DFT (PBE) predicts that ordered AlAs0.5Sb0.5 (space group P-4m2) (+2% uniaxial strain along [110], other dimensions held) (remark: without LO-TO splitting) has a maximum zone-center phonon frequency (no LO-TO splitting) of 343 cm-1.
DFT (PBEsol) gives ordered In0.25Ga0.25Al0.5Sb (space group P3m1) (-3% biaxial strain in the (0001) plane, other dimensions held) (remark: without LO-TO splitting) a maximum zone-center phonon frequency (no LO-TO splitting) of 335 cm-1.
DFT (PBE) predicts that wurtzite BN has an elastic constant C33 of 1014 GPa, an elastic constant C44 of 330.5 GPa, a Poisson's ratio (Voigt–Reuss–Hill average) of 0.118, a theoretical Vickers hardness (Hv, empirical model) of 57.85 GPa, a speed of sound (longitudinal, polycrystalline) of 16.01 km/s and an aggregate shear-wave velocity VS of 10.54 km/s. As measured, it has a Knoop hardness of 33.3 GPa (Knoop microhardness), a longitudinal speed of sound of 16000 m/s (wurtzite, orientational average, inelastic X-ray scattering) and a transverse speed of sound of 11450 m/s (wurtzite, orientational average, inelastic X-ray scattering). As measured, BN (cubic, F-43m) has a Poisson's ratio of 0.121 (298 K, isotropic aggregate average from single-crystal elastic constants).
PET-OMat-S+D3(BJ) (machine-learned potential) predicts that 2H-SnS2 (space group P-3m1) (-2.4% biaxial strain in the (0001) plane) has a mean atomic volume of 22.3 Å^3/atom.